r²SCAN predicts that an InSc4N5(110) slab (I4/mmm) (film thickness 9.0 Å) has a mean nearest-neighbour distance of 2.205 Å, a geometric slab thickness excluding atomic radii of 6.962 Å and a smallest interatomic separation of 2.175 Å. In the lab, TaS2 (P-3m1) shows a work function of 5.2 eV. PBE+D3(BJ) predicts that a freestanding sheet of 1T-TaS2 (N = 2 layers) has a work function Φ of 5.10 eV. LDA gives a neutral Te-on-Ga antisite in In2GaTe2Se (P3m1) (24-atom cell, from the pure elements) (remark: doubtful: it includes the strain energy of another functional's geometry) a ΔEf of 0.81 eV. revTPSS predicts that a neutral C vacancy in Ta3CN2 (R32) (24-atom cell) has a DOS within ~0.4 eV of EF of 0.352 states/eV per atom. HSE06 predicts that a β-Lu2Si2O7(110) slab (film thickness 15.9 Å) has a VBM depth below vacuum of 7.84 eV. SevenNet-0 (machine-learned potential) predicts that an antipolar orthorhombic HfO2(001) slab (film thickness 15.1 Å) has a surface energy of 1.49 J/m². r2SCAN+rVV10 gives Mo4S2AsTe5 (P3m1) (widely separated impurity pair) (remark: doubtful: the moment doesn't fit the electron count, so bands are partly filled on this k-mesh) a net spin magnetization integrated over the cell of 1.062 μB and a maximum local spin moment of 0.160 μB. PBEsol predicts that Cd2HgZn2Se3S2 (Cm) has an atomic volume of 25.0 Å^3/atom. LDA predicts that a neutral Cl vacancy (3-fold site) in Cs2NaCl3 (P-3m1) (24-atom cell) (remark: doubtful: the moment doesn't fit the electron count, so bands are partly filled on this k-mesh) has a net spin magnetization integrated over the cell of 0.888 μB and a maximum local spin moment of 0.015 μB. PBEsol gives a MoPt2-type Ni2V(001) slab (film thickness 7.5 Å) a DOS within ~0.2 eV of EF of 1.415 states/eV per atom. Experiment gives Fe (α (bcc), Im-3m) a mean surface energy of 2.2 J/m². MACE-MPA-0 (machine-learned potential) predicts that a Fe(111) slab (Fm-3m) (film thickness 9.8 Å) has a surface energy of 2.39 J/m². PBEsol predicts that Nb (remark: doubtful) has a DOS within ~0.4 eV of EF of 1.353 states/eV per atom.